{"compound": "orthorhombic RuPtCu₂Al₈", "space_group": "C222", "system": "-0.75% biaxial strain in the (001) plane", "method": "r2SCAN", "lattice constant a [Å]": 4.967, "lattice constant b [Å]": 8.430, "lattice constant c [Å]": 8.586, "density [g/cm³]": 5.905, "mean distance to the nearest neighbour [Å]": 2.528, "shortest distance from Al to its first shell of neighbours [Å]": 2.537}
{"compound": "orthorhombic Ti₈CN₃", "space_group": "C222", "system": "at 4 GPa", "method": "PBEsol", "lattice constant a [Å]": 5.809, "lattice constant b [Å]": 8.712, "lattice constant c [Å]": 5.812, "density [g/cm³]": 4.934, "mean distance to the nearest neighbour [Å]": 2.035}
{"compound": "Ba2SrTi3O9", "space_group": "P4mm", "system": "+2.4% biaxial strain in the (001) plane", "method": "PBEsol", "lattice constant a [Å]": 4.031, "lattice constant c [Å]": 11.70, "density [g/cm³]": 5.676, "mean distance to the nearest neighbour [Å]": 2.121, "shortest distance from O to its first shell of neighbours [Å]": 1.861, "longest distance from O to its first shell of neighbours [Å]": 2.017}
{"compound": "rhombohedral BiGaO₃", "space_group": "R3c", "method": "PBEsol", "lattice constant a [Å]": 5.525, "lattice constant c [Å]": 13.67, "density [g/cm³]": 9.006, "mean distance to the nearest neighbour [Å]": 2.015, "shortest distance from Bi to its first shell of neighbours [Å]": 2.312, "longest distance from Bi to its first shell of neighbours [Å]": 2.467}
{"compound": "Sc3Co2Ge3", "space_group": "Cmcm", "system": "+1% biaxial strain in the (001) plane", "method": "r2SCAN", "lattice constant a [Å]": 4.050, "lattice constant b [Å]": 9.949, "lattice constant c [Å]": 13.12, "density [g/cm³]": 5.915, "mean distance to the nearest neighbour [Å]": 2.515, "shortest distance from Ge to its first shell of neighbours [Å]": 2.316, "measured": "Sc3Co2Ge3 (Cmcm): a = 4.078, b = 9.93, c = 13.243 Å (diffraction, on the paper's own axes)"}
{"compound": "hexagonal Y₁₀Ge₃Si₃", "space_group": "P6̄2m", "system": "-1.5% uniaxial strain along [0001]", "method": "PBE", "lattice constant a [Å]": 8.500, "lattice constant c [Å]": 6.309, "density [g/cm³]": 5.010, "mean distance to the nearest neighbour [Å]": 2.953, "shortest distance from Ge to its first shell of neighbours [Å]": 2.923, "longest distance from Ge to its first shell of neighbours [Å]": 3.640}
{"compound": "monoclinic TaNb₃As₂Bi₂", "space_group": "Cm", "system": "-1.5% biaxial strain in the (010) plane", "method": "PBEsol", "lattice constant a [Å]": 12.22, "lattice constant b [Å]": 3.650, "lattice constant c [Å]": 7.258, "density [g/cm³]": 10.99, "mean distance to the nearest neighbour [Å]": 2.647, "shortest distance from Ta to its first shell of neighbours [Å]": 2.559}
{"compound": "beta-brass (CuZn)", "space_group": "Pm3̄m", "method": "PBEsol", "lattice constant a [Å]": 2.914, "density [g/cm³]": 8.648, "mean distance to the nearest neighbour [Å]": 2.524, "measured": "a = 2.945 Å (CsCl type), density = 8.32 g/cm³ (zhanghengite, calculated from X-ray cell)"}